Simulation summary

| Crystal | Space group | Functional | Calculated energy band gap [eV] | experiment |
|---|---|---|---|---|
| ZnInAsTe | #160 | DD-r2SCANH with spin-orbit coupling | 0.83 | - |
| ThRu3Si2 | P6/mmm | r²SCAN | 0.00 | - |
| Cs3IrF7 | #127 | HSE | 2.14 | - |
| niobium oxynitride | #109 | r²SCAN | 1.44 | NbON (P21/c): band gap = 2.1 eV (film) |
| BaLa2Te4 | #62 | HSE | 1.48 | - |
| ZrGeTe4 | #36 | HSE | 0.67 | optical gap = 0.5 eV (roughly, an indirect gap, at room temperature, from a Tauc plot, on bulk flakes) |
| Sb3AsTe6 | Cm | HSE | 0.57 | - |
| dichromium carbide | #58 | r²SCAN | 0.00 | - |
| hexagonal cadmium telluride | - | DD-RSH-CAM with spin-orbit coupling | 1.73 | CdTe (P63mc): band gap = 1.47 eV (film, UV-Vis absorption) |
| Ce3Pt3Sb4 | #220 | r2SCAN+rVV10 | 0.36 | band gap = 0.08 eV |
| SnGe4O9 | #5 | HSE | 4.67 | - |
| ordered Mg0.5Zn0.5S | #115 | DD-r2SCANH with spin-orbit coupling | 4.66 | - |
| Sr16Y7Bi8SiO48 | #1 | r2SCANh | 1.17 | - |